Simulation summary

compound; symmetry; system; functional; result; experiment
B-type Sm2O3; -; -; HSEsol; formation enthalpy -3.62 eV/atom; formation enthalpy = -1823.6 kJ/mol, or -3.7801 eV/atom (monoclinic, 298 K)
VNaSi2O6; C2/c, no. 15; -; DFT-LDA; volume per atom 10.3 A^3/atom; volume = 10.67 Å³/atom (diffraction)
bcc Nb; -; -; HSE06+D3; total magnetic moment per atom 0.00 μB/atom; -
KB3O5; P21/c, no. 14; -; HSEsol; volume per atom 11.9 A^3/atom; -
FeSi-type OsSi; -; r2SCAN-optimized structure; LC-ωPBE; calculated smallest direct gap 5.77 eV; band gap = 0.34 eV (direct)
B2 ScPt; Pm-3m; -; vdW-DF-cx; formation enthalpy -1.24 eV/atom; formation enthalpy = -209.6 kJ/mol
Pb2Nb2O15Se4; C2/c, no. 15; -; r²SCAN; volume per atom 15.8 A^3/atom; volume = 15.45 Å³/atom (293 K, diffraction)
CrB-type NiB; -; -; LAK; "a-axis length 2.986 Å; b 7.382 Å; lattice parameter c 2.969 Å"; a = 2.93 Å (oC8, on the paper's own axes)